Calculated properties

1. Ir2P (space group Fm-3m): r2SCAN computed bandgap energy 0.00 eV
2. WMoSe$_4$, 2D sheet, uniaxially strained in-plane by +1.5%, normal to a shortest lattice vector, remaining dimensions unchanged: PBEsol computed bandgap energy 1.51 eV
3. K4PCl (space group R-3m): PW91 computed bandgap energy 0.00 eV
4. trigonal VSnSe$_4$ (space group P3m1, no. 156), ε$_{biax}$ = -3% in the (0001) plane, all other strains zero: PBE+D3(BJ) computed bandgap energy 0.00 eV
5. V3Mn (space group Cmmm): PBE+rVV10L computed bandgap energy 0.00 eV
6. 2H-copper indium oxide (space group P6$_3$/mmc, no. 194), +1.6% biaxial strain parallel to (11$\bar{2}$0): PBE (remark: doubtful: the gap is so narrow that the bands may be crossed or inverted) computed bandgap energy 0.10 eV
7. TiVO4 (space group P-421m), -3% uniaxial strain along [001], other dimensions held: r2SCAN computed bandgap energy 0.00 eV
8. rhombohedral magnesium germanium nitride (space group R3m, no. 160): HSE06 computed bandgap energy 1.28 eV [experimental value: MgGeN2 (Pna21): band gap 4.28 eV (film, optical transmittance)]
9. orthorhombic NiCu$_2$Al (space group Cmmm, no. 65), -1.5% biaxial strain parallel to (010): PBE computed bandgap energy 0.00 eV
10. tetragonal MgVPBr (space group P4/mmm, no. 123): PBEsol computed bandgap energy 0.00 eV
11. rhombohedral GaAlAsSb (space group R3m, no. 160), +0.5% strain applied along the [0001] axis: PBEsol computed bandgap energy 0.39 eV
12. triclinic YSc$_2$In$_2$N$_5$ (space group P1, no. 1): PBEsol computed bandgap energy 1.40 eV
13. InGaAlSb3 (space group P1), P1 order with 56% unlike pairs: PBEsol computed bandgap energy 0.23 eV
14. trigonal Cs$_2$PdC$_2$ (space group P$\bar{3}$m1, no. 164), under 1 GPa pressure: GW (G0W0@LDA) computed bandgap energy 2.44 eV
15. Ti4Co7Ge6 (space group Im-3m), at 2 GPa: PBEsol computed bandgap energy 0.00 eV
16. Hg2SSe (space group P3m1), -3.6% biaxial strain in the (0001) plane, other dimensions held: PBEsol computed bandgap energy 0.00 eV
17. hexagonal Ge2Sb2Te5 (space group P-3m1), +0.5% uniaxial strain along [1-100]: PBE0@PBE computed bandgap energy 0.97 eV [experimental value: unstrained Ge2Sb2Te5 (hexagonal, P-3m1): optical gap 0.5 eV]
18. tetragonal AlInMnNi (space group P4/mmm, no. 123), +1% biaxial strain parallel to (001): LDA computed bandgap energy 0.00 eV
19. T2-MgAl$_2$C$_2$: HSE06 computed bandgap energy 2.52 eV
20. rhombohedral Li$_2$GeMoO$_6$ (space group R$\bar{3}$, no. 148), under 2 GPa pressure: HSE06@PBE computed bandgap energy 4.06 eV
21. ZnCl2 (space group Pna21): LDA computed bandgap energy 3.86 eV
22. orthorhombic Hf$_2$SnO$_6$ (space group Immm, no. 71): HSE06 computed bandgap energy 3.53 eV
23. Ca2TiSiO6 (space group P4/mmm): GW (G0W0@PBE) computed bandgap energy 3.80 eV
24. tetragonal AuCuAl$_4$ (space group I422, no. 97), -1% strain applied along the [001] axis: PW91 computed bandgap energy 0.00 eV
25. orthorhombic Li$_3$SnC$_2$ (space group Imm2, no. 44): HSE06 computed bandgap energy 0.78 eV
26. tetragonal Cd$_2$TeS (space group P$\bar{4}$m2, no. 115): LDA computed bandgap energy 0.20 eV
27. orthorhombic GeSiO$_4$ (space group Cmmm, no. 65): HSEsol computed bandgap energy 4.65 eV
28. WReTe4, sheet: revPBE computed bandgap energy 0.00 eV
29. monoclinic PbCdSe$_2$ (space group Cm, no. 8): rev-vdW-DF2 (remark: doubtful: the gap is so narrow that the bands may be crossed or inverted) computed bandgap energy 0.09 eV
30. chalcopyrite MgSiN2 (space group I-42d), +2% uniaxial strain along [110]: PBE computed bandgap energy 3.58 eV [experimental value: unstrained MgSiN2 (Pna21): band gap 5.6 eV (X-ray emission and absorption)]
31. orthorhombic CdInAlO$_4$ (space group Imma, no. 74), +4.5% biaxial strain parallel to (001): HSE06@PBE computed bandgap energy 2.57 eV
32. LiTaS3 (space group R3c): PBE computed bandgap energy 0.91 eV